First-principles data

cubic double perovskite Sr₂CaWO₆
functional: GW (G0W0@r2SCAN)
computed E_g^dir: 4.94 eV
quasiparticle renormalization factor Z at the VBM: 0.76
quasiparticle renormalization factor Z at the CBM: 0.81
computed E_g^SOC: 4.85 eV
computed smallest same-k valence-to-conduction gap with SOC: 4.92 eV
experiment: Sr2CaWO6 (P21/c): band gap = 3.6 eV (powder, diffuse reflectance); Sr2CaWO6 (double perovskite, P21/c): band gap = 3.51 eV (powder, optical gap quoted from earlier work)

CsSrCrF₆ (Imma)
functional: HSE06
computed E_g^dir: 5.25 eV

Hg₃SbBr₃ (Pm)
functional: HSE06
computed E_g^dir: 1.13 eV
computed E_g^SOC: 1.14 eV
computed smallest same-k valence-to-conduction gap with SOC: 1.14 eV

Tl3PaBr7 (Cm)
functional: HSE06
computed E_g^dir: 3.11 eV

Sr₃La₂PuN₆ (C2/m)
functional: HSE06
computed E_g^dir: 1.56 eV

zinc orthotitanate (C2)
functional: HSE06
computed E_g^dir: 4.09 eV
computed E_g^SOC: 3.95 eV
experiment: Zn2TiO4 (cubic inverse spinel, Fd-3m): optical gap = 3.56 eV (direct Tauc plot, phase assigned within multiphase powder, diffuse reflectance Tauc plot), optical gap = 3.44 eV (direct Tauc plot, phase assigned within multiphase powder, diffuse reflectance Tauc plot)

K₂BaCeBr₈ (Pmmm)
functional: HSE06
computed E_g^dir: 1.27 eV
computed E_g^SOC: 1.02 eV

cesium hexafluoroplatinate(IV) (P-3m1)
functional: HSE06
computed E_g^dir: 4.97 eV
computed E_g^SOC: 4.71 eV
computed smallest same-k valence-to-conduction gap with SOC: 4.73 eV

RaLaCuO₂(BO₃) (P4bm)
functional: HSE06
computed E_g^dir: 3.34 eV
computed E_g^SOC: 2.67 eV

TlYGeCl6 (P312)
functional: HSE06
computed E_g^dir: 4.77 eV
computed E_g^SOC: 4.32 eV
computed smallest same-k valence-to-conduction gap with SOC: 4.61 eV

Cs₂AgYF₆ (Fm-3m)
functional: HSE06
computed E_g^dir: 5.58 eV
computed E_g^SOC: 5.25 eV

BaSr₄Te₅ (I4/mmm)
functional: HSE06
computed E_g^dir: 2.36 eV
computed E_g^SOC: 2.03 eV
computed smallest same-k valence-to-conduction gap with SOC: 2.06 eV

Cs₂TlSbO₄ (I-4)
functional: HSE06
computed E_g^dir: 3.78 eV
computed E_g^SOC: 3.51 eV
computed smallest same-k valence-to-conduction gap with SOC: 3.69 eV

elpasolite K₂NaScF₆
functional: HSE06
computed E_g^dir: 9.18 eV
computed E_g^SOC: 9.16 eV

terbium oxytelluride (I4/mmm)
functional: r2SCAN
remark: 4f levels left out
computed E_g^dir: 2.69 eV
computed E_g^SOC: 1.51 eV
computed smallest same-k valence-to-conduction gap with SOC: 2.41 eV

CaSn₂F₆ (C2/c)
functional: r2SCAN
computed E_g^dir: 4.00 eV
computed E_g^SOC: 3.92 eV

Cs₂RbVOF₅ (I4mm)
functional: HSE06
computed E_g^dir: 4.16 eV

Cs₂KTlF₆ (C2/m)
functional: HSE06
computed E_g^dir: 6.05 eV
computed E_g^SOC: 5.82 eV
computed smallest same-k valence-to-conduction gap with SOC: 6.03 eV

InSb(P₂O₇)₂ (Pna2₁)
functional: HSE06
computed E_g^dir: 5.32 eV
computed E_g^SOC: 5.32 eV
computed smallest same-k valence-to-conduction gap with SOC: 5.32 eV

Li₂Tl₂PuS₄ (C2/m)
functional: HSE06
computed E_g^dir: 1.83 eV

Cs₂CeV₃F₁₂ (R-3m)
functional: HSE06
computed E_g^dir: 0.10 eV

NaNpO₂(CO₃) (Pmn2₁)
functional: HSE06
computed E_g^dir: 3.98 eV

MnScInS₃ (Pnma)
functional: HSE06
computed E_g^dir: 1.47 eV

AgB3O5 (Pna21)
functional: r2SCAN
computed E_g^dir: 3.17 eV

KHg2AlSe4 (I222)
functional: HSE06
computed E_g^dir: 2.17 eV
computed E_g^SOC: 1.88 eV
computed smallest same-k valence-to-conduction gap with SOC: 2.12 eV

Rh(O₂)F₄ (P-1)
functional: HSE06
computed E_g^dir: 0.75 eV

Cm₂O₂(CN₂) (P-3m1)
functional: HSE06
computed E_g^dir: 4.57 eV
computed E_g^SOC: 4.19 eV

RbLiTl₂Cl₈ (R32)
functional: HSE06
computed E_g^dir: 3.50 eV
computed E_g^SOC: 3.43 eV
computed smallest same-k valence-to-conduction gap with SOC: 3.49 eV

Zn₂SnSiAs₄ (I-4)
functional: GW (G0W0@r2SCAN)
computed E_g^dir: 1.41 eV
quasiparticle renormalization factor Z at the VBM: 0.77
quasiparticle renormalization factor Z at the CBM: 0.78
computed E_g^SOC: 1.31 eV
computed smallest same-k valence-to-conduction gap with SOC: 1.31 eV

NaAsI4 (C2/c)
functional: r2SCAN+rVV10
computed E_g^dir: 2.44 eV
computed E_g^SOC: 2.15 eV

Cs3CeY2Se6 (C2/m)
functional: HSE06
computed E_g^dir: 3.01 eV

Rb₂KMoF₆ (Fm-3m)
functional: HSE06
computed E_g^dir: 3.95 eV